hybrid DFT (HSE06) run on monoclinic KSbSeS (P2_1/m, no. 11) finished: computed energy band gap = 0.60 eV
DD-RSH-CAM with spin-orbit coupling run on monoclinic Tl2Hg3Te4 (thallium mercury telluride) (C2/c, no. 15) finished: computed energy band gap = 1.17 eV; vs measured: optical gap = 0.9 eV (at an unstated temperature)
r2SCAN+rVV10 run on LiHgInSb2 (R3m) finished: computed energy band gap = 0.00 eV
hybrid DFT (HSE06) run on orthorhombic Ag2NiF4 (silver nickel fluoride) (Pbam, no. 55) finished: computed energy band gap = 2.89 eV